Calculated properties

| Crystal | Symmetry | System | Functional | Result | measured |
|---|---|---|---|---|---|
| chalcopyrite silver aluminum sulfide | - | vanadium dopant on an aluminum site, 1 in every 8 substituted | DD-RSH-CAM | calculated largest Eg near the Fermi energy 3.722 eV; calculated energy gap between occupied and unoccupied states 3.722 eV; net μ_spin per cell 2 μB; largest atomic spin magnetic moment 1.836 μB | undoped AgAlS2 (I-42d): band gap 3.13 eV (single crystal, room-temperature gap) |
| MgZn5S3Se3 | Cm | - | r²SCAN | calculated largest Eg near the Fermi energy 2.356 eV; calculated energy gap between occupied and unoccupied states 2.356 eV | - |
| CsCuLa₂Se₄ | Cmcm | P_Se defect (next to 1 Cu), 1 in every 16 substituted | r²SCAN | calculated largest Eg near the Fermi energy 1.188 eV; calculated energy gap between occupied and unoccupied states 0.000 eV | - |
| lutetium(III) telluride (Lu₂Te₃) | Fddd | V_Lu (q = 0) defect (site 2 of 2), calculated in a cell of 40 atoms | HSE | calculated largest Eg near the Fermi energy 1.161 eV; calculated energy gap between occupied and unoccupied states 0.000 eV | - |